Calculations on Li2AgSn2 (I41/amd) with PBE+D3 yield an average volume per atom of 20.7 Å³/atom.

Calculations on Si2GeO6 (C222) with rigid-ion Morse (force field) yield an average volume per atom of 14.9 Å³/atom.

Calculations on Zn2Sn2AsP3 (C2) with MACE-MPA-0+D3(BJ) (machine-learned potential) yield an average volume per atom of 23.2 Å³/atom.

Calculations on W2TeSe3 (P3m1) with LDA yield an average volume per atom of 20.8 Å³/atom.

Calculations on BaSrHf2O6 (P4/mmm) with MACE-MPA-0+D3(BJ) (machine-learned potential) yield an average volume per atom of 14.3 Å³/atom.

With PBEsol, we obtain for cubic spinel ZnIn2O4 an average volume per atom of 12.7 Å³/atom.

With PET-MAD-S 1.6 (machine-learned potential), we obtain for Li2RhPtGa4 (R-3m) an average volume per atom of 13.9 Å³/atom.

Calculations on MgHg2S3 (P3m1) with PBEsol yield an average volume per atom of 24.5 Å³/atom.

With PBE, we obtain for AgPt (P4/mmm) an average volume per atom of 16.6 Å³/atom.

Calculations on Hg2ZnTe2S (Cm) with PET-MAD-S 1.6 (machine-learned potential) yield an average volume per atom of 29.6 Å³/atom.

With PBEsol, we obtain for GeSn7 (P-43m) an average volume per atom of 33.2 Å³/atom.

With PBEsol, we obtain for Co3NiPtCu3Al8 (Pmm2) an average volume per atom of 12.3 Å³/atom.

With PBEsol, we obtain for MgCd3O4 (P3m1) an average volume per atom of 15.2 Å³/atom.

Calculations on CrB (Cmcm) with PBEsol yield an average volume per atom of 8.2 Å³/atom. Experimentally, it has a volume of 8.50 Å³/atom (diffraction).

With LDA, we obtain for BiSbTe3 (P2/m) an average volume per atom of 32.4 Å³/atom.

Calculations on monoclinic InGaO3 with SevenNet-0 (machine-learned potential) yield an average volume per atom of 12.8 Å³/atom. In the lab, InGaO3 (P63/mmc) shows a volume of 11.42 Å³/atom (diffraction).

With PBE, we obtain for B3P2N (Cmc21) an average volume per atom of 9.7 Å³/atom.

With PBE, we obtain for CaZn2As2 (P-3m1) an average volume per atom of 21.4 Å³/atom. As measured, it has a volume of 21.03 Å³/atom (diffraction).

Calculations on CoFe (Cmmm) with PBEsol yield an average volume per atom of 10.9 Å³/atom. In the lab, CoFe (Pm-3m) shows a volume of 11.66 Å³/atom (diffraction).

With PBEsol, we obtain for MgNi2O3 (P-3m1) an average volume per atom of 8.8 Å³/atom.

Calculations on tetragonal GeO2 with r2SCAN yield an average volume per atom of 9.3 Å³/atom. Measurements on GeO2 (P42/mnm) find a volume of 9.21 Å³/atom (diffraction).

Calculations on wurtzite GaAs with PBEsol yield an average volume per atom of 22.7 Å³/atom. When GaAs (F-43m) is measured, the volume is 22.59 Å³/atom (diffraction).

With PBE, we obtain for Mo2N (P63/mmc) an average volume per atom of 12.2 Å³/atom. In the lab, Mo2N (I41/amd) shows a volume of 11.76 Å³/atom (diffraction).

With PBEsol, we obtain for rock-salt InN an average volume per atom of 12.5 Å³/atom. Measurements on InN (P63mc) find a volume of 15.39 Å³/atom (diffraction).

With PBE, we obtain for LiAgO (I4/mmm) an average volume per atom of 13.7 Å³/atom.

With PBEsol, we obtain for YCoO3 (R-3c) an average volume per atom of 10.0 Å³/atom.

With PET-OMat-S (machine-learned potential), we obtain for CuPt-ordered In2AsSb (R3m) an average volume per atom of 33.1 Å³/atom.

With PBEsol, we obtain for SnPb3Se2S2 (Pmm2) an average volume per atom of 26.7 Å³/atom.

With GFN1-xTB (tight binding), we obtain for Si2CGe (Pmn21) an average volume per atom of 17.0 Å³/atom.

Calculations on La4SO3Te2 (C222) with PBEsol yield an average volume per atom of 23.5 Å³/atom.

Calculations on BaSr3Si8 (R32) with r2SCAN+rVV10 yield an average volume per atom of 23.6 Å³/atom.

With r2SCAN, we obtain for LaPtIn (P-62m) an average volume per atom of 24.0 Å³/atom.